* S3SeSi2 (space group #2), ordered P-1 structure with 50% unlike-atom pairs: LDA (remark: doubtful: it includes the strain energy of another functional's geometry) formation energy from the elements -0.62 eV atom⁻¹
* C14H8Fe2N6O4S4 (space group #2): LDA net magnetic moment μ 0.05 μB per atom
* Al2C2MoNb3 (space group #156): r²SCAN density of states N(E) averaged over approximately EF ± 0.2 eV 0.365 states/eV per atom, shear modulus (VRH average) 121.5 GPa, Young's modulus (Voigt–Reuss–Hill average) 299.9 GPa, c11 330.7 GPa, c12 93.68 GPa, c13 134.5 GPa
* Cd2HgSSe2 (space group #164): GGA-PBEsol (remark: without LO-TO splitting) maximum zone-center phonon frequency (no LO-TO splitting) 215 cm^-1
* Mg2MnN3 (space group #2), ε_[001] = -2%, uniaxial: SOGGA11 largest on-site spin moment 0.856 Bohr magnetons
* Ni5Mn3 (space group I4/mmm): GGA-PBEsol volumetric mass density 8.393 g/cm^3, avg. NN distance rNN 2.426 angstrom, a 4.020 angstrom, unit-cell edge length c 11.22 angstrom, mean distance between the nickel site and the 8 closest atoms 2.452 angstrom
* Al8AsN7 (space group #42): HSE06 (remark: doubtful) directionally averaged hole effective mass (harmonic mean) 0.644 mₑ
* MnP-type GeNi, (001)-plane biaxial strain: -1%: r²SCAN V/N 13.1 Å³/atom [experiment: unstrained GeNi (Pnma): volume 13.40 Å³/atom (diffraction)]
* Ag8In3Sn (space group R3m), +2% uniaxial strain along [0001]: PET-OMat-S (machine-learned potential) E(ε) − E(0) 1.913 meV atom⁻¹, uniaxial stress σ (positive in tension) 1.443 GPa
* CdMg4S6Zn (space group #10): optB88-vdW directionally averaged hole effective mass (harmonic mean) 0.822 mₑ
* K3BiAs6Se12 (space group P-3): r²SCAN formation energy from the elements -0.51 eV atom⁻¹
* F (space group Fmmm): HSE06+D3 computed minimum direct energy gap 6.008 eV
* AsCo2Pd2Sb (space group #99): GGA-PBEsol V/N 14.5 Å³/atom
* Al5Te6 (space group #12): MACE-MPA-0 (machine-learned potential) lowest zone-center optical phonon frequency (negative if imaginary) 47.53 cm^-1
* LaY2RhPd2In3 (space group Amm2): mBEEF formation energy from the elements -0.93 eV atom⁻¹
* CoAl (space group P213): WC V/N 11.9 Å³/atom